| crystal | symmetry | case | theory | remark | result | experimental value |
|---|---|---|---|---|---|---|
| matlockite-type CaFCl | - | - | evGW@r2SCAN | - | computed E$_{g}$^dir 10.25 eV | - |
| HfTiNi$_{2}$Si$_{2}$ | R3m | (0001)-plane biaxial strain: -1.5%, cell clamped out of plane | hybrid DFT (HSE06) | - | computed E$_{g}$^dir 1.532 eV; directionally averaged hole effective mass (harmonic mean) 0.692 m₀; ⟨σ$_{∥}$⟩ (tension positive) -6.670 GPa | - |
| Ca$_{2}$AsI | P3m1 | - | HSE06@PBE | - | computed E$_{g}$^dir 2.801 eV | - |
| Bi$_{2}$Te$_{3}$O$_{10}$ | C2/c | - | hybrid DFT (HSE06) | - | computed E$_{g}$^dir 4.090 eV | - |
| MgIn2HfO6 | R-3 | -1.5% uniaxial strain along [1-100] | optB88-vdW | - | computed E$_{g}$^dir 2.785 eV | - |
| wadsleyite (Mg$_{2}$SiO$_{4}$) | Imma | (001)-plane biaxial strain: +3.6%, cell clamped out of plane | DFT (PBEsol) | - | computed E$_{g}$^dir 4.131 eV | unstrained Mg2SiO4 (forsterite, Pnma): band gap = 8.8 eV (298 K, approximate value) |
| Pb2CdSnTe4 | R3m | at 1.5 GPa | HLE17 | - | computed E$_{g}$^dir 1.120 eV | - |
| CTe2 | P42/mnm | - | r2SCAN+D3(BJ)-ATM | - | computed E$_{g}$^dir 1.696 eV | - |
| Al$_{3}$Ga$_{4}$N$_{4}$P$_{3}$ | Imm2 | uniaxial strain ε = +1.5% along [010] | r2SCAN+rVV10 | - | computed E$_{g}$^dir 0.331 eV | - |
| ScZn$_{3}$AlO$_{6}$ | R3m | -2.25% biaxial strain parallel to (11$\bar{2}$0) | hybrid DFT (HSE06) | - | computed E$_{g}$^dir 3.908 eV; energy relative to the unstrained structure 10.05 meV per atom; ⟨σ$_{∥}$⟩ (tension positive) -6.082 GPa | - |
| KTlCdSnS$_{4}$ | I222 | - | DFT (LDA) | - | computed E$_{g}$^dir 2.388 eV | - |
| arsenopyrite-type IrN$_{2}$ | - | - | hybrid DFT (HSE06) | - | computed E$_{g}$^dir 1.772 eV; directionally averaged hole effective mass (harmonic mean) 0.382 m₀ | - |
| SrAl2ZrO6 | R32 | on the lattice of BaAl2ZrO6 | GW (G0W0@r2SCAN) | - | computed E$_{g}$^dir 5.335 eV | - |
| Al4CO4 | Cmc21 | +2% biaxial strain in the (001) plane, other dimensions held | hybrid DFT (HSE06) | - | computed E$_{g}$^dir 5.046 eV; ⟨σ$_{∥}$⟩ (tension positive) 6.370 GPa | - |
| CdZn$_{3}$S$_{2}$Te$_{2}$ | R3m | - | r2SCANh | - | computed E$_{g}$^dir 0.797 eV | - |
| K4HgP2 | R-3m | +1% biaxial strain in the (11-20) plane | HSE06@PBE | - | computed E$_{g}$^dir 1.595 eV | - |
| Si$_{2}$CN$_{4}$ | Aea2 | uniaxial strain ε = -0.5% along [010] | DD-RSH-CAM | - | computed E$_{g}$^dir 7.523 eV | - |
| half-Heusler TiPtGe | F$\bar{4}$3m | uniaxial strain ε = +1.5% along [110] | DFT (r2SCAN) | - | computed E$_{g}$^dir 1.925 eV | - |
| Sr2GeTe4 | P21/m | - | hybrid DFT (HSE06) | - | computed E$_{g}$^dir 1.079 eV | - |
| ZnHg3S4 | P-43m | - | DFT (PBEsol) | doubtful: the gap is so narrow that the bands may be crossed or inverted | computed E$_{g}$^dir 0.072 eV | - |
| Zn$_{5}$SnS$_{5}$Se | Pm | - | DFT (r2SCAN) | - | computed E$_{g}$^dir 1.982 eV | - |
| C$_{2}$H$_{6}$Cd | P2$_{1}$/c | - | HSE06+D3(BJ) | - | computed E$_{g}$^dir 5.022 eV | - |
| wurtzite GaAs | P63mc | +3.6% shear strain between [0001] and [1-100] | DFT (r2SCAN) | - | computed E$_{g}$^dir 0.881 eV | unstrained GaAs (F-43m): band gap = 1.4 eV (300 K) |
| PS$_{3}$F | Pc | - | HSE06+D3 | - | computed E$_{g}$^dir 3.478 eV; directionally averaged hole effective mass (harmonic mean) 1.415 m₀ | - |
| perovskite MgGeO$_{3}$ | - | - | evGW@r2SCAN | - | computed E$_{g}$^dir 6.302 eV; median optical transition energy E$_{med}$ 14.11 eV | MgGeO3 (Pbca): optical gap = 5.68 eV (polycrystal, 295 K, diffuse reflectance) |
| Ca$_{2}$CdTe$_{3}$ | Immm | - | DFT (LDA) | - | computed E$_{g}$^dir 1.251 eV | - |
| Y$_{2}$ScAlN$_{4}$ | C2/m | - | revTPSS | - | computed E$_{g}$^dir 1.222 eV | - |
| Al$_{4}$SnSb$_{2}$Se | I$\bar{4}$2m | - | SCAN | - | computed E$_{g}$^dir 1.213 eV | - |
| Au2BrI | - | sheet | PBEsol+D3(BJ)+U | - | computed E$_{g}$^dir 0.369 eV | - |
| Cs2CdGeO4 | I-4 | - | hybrid DFT (HSE06) | - | computed E$_{g}$^dir 4.235 eV | - |
| Sr3PbO4 | Pm-3m | - | hybrid DFT (HSE06) | - | computed E$_{g}$^dir 2.178 eV; directionally averaged hole effective mass (harmonic mean) 0.176 m₀ | - |
| ordered Ba$_{0.5}$Sr$_{0.5}$O$_{2}$ | C2/m | P = 12 GPa | hybrid DFT (HSE06) | - | computed E$_{g}$^dir 4.137 eV; directionally averaged hole effective mass (harmonic mean) 2.353 m₀ | - |